Calculated properties

At the PBEsol level, Cd$_\text{Mg}$ in orthorhombic magnesium germanium nitride (dopant: Cd, 12.5%) shows a calculated largest E$_g$ near the Fermi energy of 2.450 eV and a calculated ε(lowest unoccupied) − ε(highest occupied) of 2.450 eV. Measurements on MgGeN2 (Pna21) find a band gap of 4.28 eV (film, optical transmittance).
At the HSE06 level, Zn$_\text{Ga}$ (site 2 of 2) in orthorhombic Ga$_3$Al$_5$P$_8$ (Amm2, orthorhombic) (sublattice concentration 1/6) shows a calculated largest E$_g$ near the Fermi energy of 1.990 eV and a calculated ε(lowest unoccupied) − ε(highest occupied) of 0.000 eV.
According to HSE06+D3(BJ), P$_\text{S}$ (site 3 of 6) in monoclinic Sb$_3$AsS$_6$ (P2$_1$/m, monoclinic) (sublattice concentration 1/24) has a calculated largest E$_g$ near the Fermi energy of 0.484 eV and a calculated ε(lowest unoccupied) − ε(highest occupied) of 0.000 eV.
At the HSE06 level, neutral Te$_\text{Se}$ in triclinic K$_2$Sb$_2$SeTe$_3$ (P1, triclinic) (calculated in a cell of 32 atoms) shows a calculated largest E$_g$ near the Fermi energy of 1.300 eV and a calculated ε(lowest unoccupied) − ε(highest occupied) of 1.300 eV.
According to HSE06, rhombohedral CdZn$_3$S$_2$Se$_2$ (R3m, rhombohedral) has a calculated largest E$_g$ near the Fermi energy of 2.367 eV and a calculated ε(lowest unoccupied) − ε(highest occupied) of 2.367 eV.
At the evGW@r2SCAN level, C2NH8Br (P21/m) shows a calculated largest E$_g$ near the Fermi energy of 8.527 eV and a calculated ε(lowest unoccupied) − ε(highest occupied) of 8.527 eV.
According to LDA, Zn5STe4 (Cm) has a calculated largest E$_g$ near the Fermi energy of 0.837 eV and a calculated ε(lowest unoccupied) − ε(highest occupied) of 0.837 eV.
At the PBEsol level, Cd$_\text{Hg}$ in tetragonal MgHgSi$_2$P$_4$ (I$\bar{4}$, tetragonal) (sublattice concentration 1/5) shows a calculated largest E$_g$ near the Fermi energy of 1.409 eV and a calculated ε(lowest unoccupied) − ε(highest occupied) of 1.409 eV.
According to r²SCAN, a neutral Cu interstitial in CuZnP2O7 (C2) (33-atom cell) has a calculated largest E$_g$ near the Fermi energy of 1.909 eV and a calculated ε(lowest unoccupied) − ε(highest occupied) of 0.000 eV.
At the HSE06 level, Co$_\text{Ge}$ in alpha-PbO2-type germanium oxide (Pbcn, orthorhombic) (sublattice concentration 1/8) (remark: doubtful: the run may have ended in a false, metastable or unconverged electronic or spin state) shows a calculated largest E$_g$ near the Fermi energy of 1.238 eV, a calculated ε(lowest unoccupied) − ε(highest occupied) of 0.911 eV, a total spin moment m$_s$ of the cell of 3 Bohr magnetons and a maximum atom-resolved spin moment of 2.572 Bohr magnetons. When undoped GeO2 (amorphous) is measured, the optical gap is 5.6 eV (absorption edge, fused glass).
At the HSE06 level, Hg$_\text{Tl}$ in monoclinic Na$_2$TlInS$_4$ (P2/m, monoclinic) (sublattice concentration 1/4) shows a calculated largest E$_g$ near the Fermi energy of 0.768 eV, a calculated ε(lowest unoccupied) − ε(highest occupied) of 0.605 eV, a total spin moment m$_s$ of the cell of 1 Bohr magnetons and a maximum atom-resolved spin moment of 0.180 Bohr magnetons.
At the TPSSh level, LiBaInCl6 (P312) shows a calculated largest E$_g$ near the Fermi energy of 4.896 eV and a calculated ε(lowest unoccupied) − ε(highest occupied) of 4.896 eV.
According to N12-SX, a neutral Mn vacancy (4-fold site) in Mn4SnO8 (C2/m) (26-atom cell) (remark: not the ground state) has a calculated largest E$_g$ near the Fermi energy of 1.597 eV, a calculated ε(lowest unoccupied) − ε(highest occupied) of 0.301 eV, a total spin moment m$_s$ of the cell of 25 Bohr magnetons and a maximum atom-resolved spin moment of 3.934 Bohr magnetons.
At the RS-DDH level, hexagonal FrYO$_2$ (P6$_3$/mmc, hexagonal) shows a calculated largest E$_g$ near the Fermi energy of 4.702 eV and a calculated ε(lowest unoccupied) − ε(highest occupied) of 4.702 eV.
At the r2SCAN+rVV10 level, neutral Ge$_\text{Si}$ in orthorhombic GeSi$_4$O$_{10}$ (F222, orthorhombic) (calculated in a cell of 30 atoms) shows a calculated largest E$_g$ near the Fermi energy of 5.625 eV and a calculated ε(lowest unoccupied) − ε(highest occupied) of 5.625 eV.
According to LDA, Mg2Cd2ZnS5 (Imm2) has a calculated largest E$_g$ near the Fermi energy of 1.670 eV and a calculated ε(lowest unoccupied) − ε(highest occupied) of 1.670 eV.
According to HSE06, RbLi2BiCl6 (No. 148) has a calculated largest E$_g$ near the Fermi energy of 4.778 eV and a calculated ε(lowest unoccupied) − ε(highest occupied) of 4.778 eV.
At the PBEsol level, Si$_\text{P}$ in enargite-type copper(I) tetrathiophosphate (sublattice concentration 1/8) (remark: doubtful: the cell isn't fully relaxed) shows a calculated largest E$_g$ near the Fermi energy of 1.003 eV and a calculated ε(lowest unoccupied) − ε(highest occupied) of 0.000 eV.
At the DD-RSH-CAM level, monoclinic Mg$_3$Zn$_4$O$_7$ (C2/m, monoclinic) shows a calculated largest E$_g$ near the Fermi energy of 5.753 eV and a calculated ε(lowest unoccupied) − ε(highest occupied) of 5.753 eV.
At the HSE06 level, tetragonal scheelite bismuth orthovanadate shows a calculated largest E$_g$ near the Fermi energy of 3.411 eV and a calculated ε(lowest unoccupied) − ε(highest occupied) of 3.411 eV.
At the revM06 level, monoclinic Ga$_2$Al$_2$As$_3$Sb (Cm, monoclinic) shows a calculated largest E$_g$ near the Fermi energy of 2.341 eV and a calculated ε(lowest unoccupied) − ε(highest occupied) of 2.341 eV.
At the DD-r2SCANH+SOC level, a neutral S vacancy in GaAlSeS (P3m1) (36-atom cell) shows a calculated largest E$_g$ near the Fermi energy of 1.744 eV and a calculated ε(lowest unoccupied) − ε(highest occupied) of 1.744 eV.
According to r²SCAN, Cd$_\text{Zn}$ in monoclinic Zn$_2$Si$_3$O$_8$ (C2/m, monoclinic) (sublattice concentration 1/6) has a calculated largest E$_g$ near the Fermi energy of 3.695 eV and a calculated ε(lowest unoccupied) − ε(highest occupied) of 3.695 eV.
At the r²SCAN level, neutral V$_\text{In}$ in a sheet of indium(II) telluride (calculated in a cell of 36 atoms) shows a calculated largest E$_g$ near the Fermi energy of 1.093 eV and a calculated ε(lowest unoccupied) − ε(highest occupied) of 0.000 eV.